First-principles data

compound & symmetry & case & functional & calculated band gap [eV] & observed \\
\hline
RbIO$_{3}$ & R3m & - & evGW0@r2SCAN & 5.11 & band gap 4.0 eV (powder) \\
CoNiGeSi & Pmc2$_{1}$ & lattice parameters set to PdNiGeSi values & DFT-HSE06 & 0.00 & - \\
CaTl2SiSe4 & I-42m & - & GLLB-SC & 2.11 & - \\
Ba$_{2}$CaB$_{2}$O$_{6}$ & R$\bar{3}$m & - & DFT-HSE06 & 6.02 & - \\